Calculated properties

compound  symmetry  system  method  average volume per atom [Å³ per atom]  expt.
α-quartz GeO2  P3221  -1.5% uniaxial strain along [1-100]  SevenNet-0 (machine-learned potential)  14.2  unstrained GeO2 (P3121): volume 13.54 Å³/atom (298 K, diffraction)
Zn2HgSTe2  P3m1, No. 156  -  PET-MAD-S 1.6 (machine-learned potential)  27.7  -